Compound & Symmetry & Case & Method & Remark & Result & experimental value \\
\hline
Mn$_{2}$FeZnN & P4/mmm & - & DFT (r2SCAN) & - & magnetic moment per atom 0.00 μB/atom & - \\
Sc$_{4}$Ni$_{2}$InSi$_{4}$ & C2/m & - & linear response in PBEsol & - & EPC constant λ 0.20 & - \\
GaCrF$_{6}$ & R$\bar{3}$ & - & r²SCAN+U & - & incompressibility 43 GPa & - \\
BeHgTe2 & I-42d & (001) facet & DFT (r2SCAN) & - & specific surface energy 0.36 J/m2 & - \\
CuMg$_{2}$InS$_{4}$ & I$\bar{4}$2m & - & Boltzmann equation in the hybrid HSE06 & - & relative weight of the Wigner coherence term in κ$_{lat}$ at room temperature (BTE with the HSE06 hybrid functional) 2.68 %; lattice thermal conductivity anisotropy ratio κ$_{max}$/κ$_{min}$ at room temperature (BTE, HSE06) 1.23; HSE06-BTE phonon thermal conductivity at room temperature, minimised over all directions 6.57 W/mK; average phonon broadening relative to mode frequency at room temperature from the BTE with the HSE06 hybrid functional 2.49 %; average lattice thermal conductivity at room temperature (HSE06) 7.59 W/mK & - \\
Au$_{2}$Cd$_{3}$In & Pmc2$_{1}$ & - & DFT (r2SCAN) & - & mass density 11.09 g/cc; E$_{compound}$ − E$_{competing}$ phases 45 meV per atom; cohesive energy (E$_{coh}$) 2.26 eV atom⁻¹; N(E$_{F}$) 0.27 per eV per atom & - \\
AlAsO3 & R-3 & - & G0W0 with spin-orbit coupling & - & calculated electronic band gap 6.49 eV & - \\
MnCo$_{5}$Al$_{4}$ & P4/mmm & - & r²SCAN, from the optical spectrum & - & plasma frequency ω$_{p}$ of the free electrons 3.29 eV & - \\
LaBi$_{3}$Ti$_{3}$O$_{12}$ & Pc & - & hybrid DFT (HSE06) & - & calculated electronic band gap 3.80 eV & - \\
HfAu$_{2}$ & I4/mmm & - & DFT (r2SCAN) & the magnetic order is undecided & magnetic moment per atom 0.06 μB/atom & - \\
Nb$_{4}$CoSi & I422 & - & DFT (r2SCAN) & - & mass density 7.98 g/cc; cohesive energy (E$_{coh}$) 6.24 eV atom⁻¹; N(E$_{F}$) 0.95 per eV per atom & - \\
gamma-Fe$_{2}$WO$_{6}$ & - & - & r²SCAN+U, with HSE06's ε∞ & - & frequency of the highest optical mode at the Γ point (LO–TO splitting included) 848 cm^-1; zero-frequency birefringence 1.18 & - \\
CuIn$_{2}$AsTe$_{2}$ & Cm & carriers: electrons & HSE06 with spin-orbit coupling where it matters, at 300 K & - & electron density-of-states effective mass (HSE06) 0.05 m0 & - \\
LiAlSi & F$\bar{4}$3m & - & hybrid DFT (HSE06) & - & calculated direct band gap 2.56 eV & - \\
CaVOS$_{2}$ & C2/m & - & r²SCAN+rVV10 & - & magnetic moment per atom 0.21 μB/atom & - \\
MgIn$_{2}$GeN$_{4}$ & Pmn2$_{1}$ & temperature: 300, bands: hse06, carriers: holes, doping: 19 & perturbation theory (r²SCAN) & - & ε$_{∞}$ (AMSET input) 5.8 & - \\
Pb$_{2}$OF$_{2}$ & P4$_{2}$/nmc & - & DFT (r2SCAN) & - & E$_{f}$ -2.05 eV atom⁻¹ & - \\
orthorhombic AgInS$_{2}$ & - & - & hybrid DFT (HSE06) & - & calculated electronic band gap 1.66 eV & band gap = 1.96 eV (orthorhombic, single crystal) \\
KLaTe$_{2}$ & R$\bar{3}$m & (0001) facet & r²SCAN+rVV10 & - & specific surface energy 0.46 J/m2 & - \\
MgAlBO4 & Pnma & - & DFT (r2SCAN) & - & volume per atom 8.7 Å³ per atom & volume = 8.66 Å³/atom (diffraction) \\
CrOF & Pmn2$_{1}$ & - & r²SCAN+U & - & volume per atom 10.5 Å³ per atom & - \\
HfTi2N4 & Fd-3m & - & DFT (r2SCAN) & - & shear modulus 89 GPa; E-modulus 237 GPa & - \\
SrPt(BO$_{3}$)$_{2}$ & R$\bar{3}$ & - & hybrid DFT (HSE06) & - & calculated electronic band gap 4.05 eV & - \\
Li$_{2}$CdO$_{2}$ & P$\bar{3}$m1 & - & r²SCAN's bands fitted to HSE06's (with spin-orbit coupling) & - & energy gap E$_{g}$ of the band structure used, at the HSE06+SOC level 3.63 eV & - \\
ScZnIn & P$\bar{6}$2m & - & DFT (r2SCAN) & - & shear modulus 41 GPa; E-modulus 104 GPa & - \\
RbK2GdV2O8 & P-3m1, no. 164 & - & r²SCAN+U & - & volume per atom 16.9 Å³ per atom & volume = 17.03 Å³/atom (diffraction) \\
MgSb$_{2}$Se$_{4}$ & Cmc2$_{1}$ & - & r²SCAN+rVV10 & - & mass density 5.14 g/cc; E$_{compound}$ − E$_{competing}$ phases -2 meV per atom; cohesive energy (E$_{coh}$) 3.23 eV atom⁻¹ & - \\
PtTh$_{3}$Te$_{2}$ & C2/m & - & r²SCAN+rVV10 & - & mass density 10.34 g/cc; E$_{compound}$ − E$_{competing}$ phases -14 meV per atom; cohesive energy (E$_{coh}$) 6.33 eV atom⁻¹; N(E$_{F}$) 0.59 per eV per atom & - \\
calcite-type InBO$_{3}$ & - & - & r²SCANh & - & ion-clamped dielectric constant 3.30; frequency of the softest optical mode at the Brillouin-zone center 158 cm^-1; frequency of the highest optical mode at the Γ point (LO–TO splitting included) 1410 cm^-1 & - \\
NaCaP & F$\bar{4}$3m & - & r²SCAN0 & - & total (electronic + ionic) dielectric constant 8.8 & - \\
In$_{2}$S & P$\bar{3}$m1 & - & r²SCAN with the coupling to phonons & - & Sommerfeld coefficient γ (r2SCAN, SOC-corrected where applicable) 4.01 mJ/(mol K²) & - \\
ordered HoGe0.25Si0.75 & Pmm2, no. 25 & - & DFT (r2SCAN) & - & volume per atom 21.4 Å³ per atom & - \\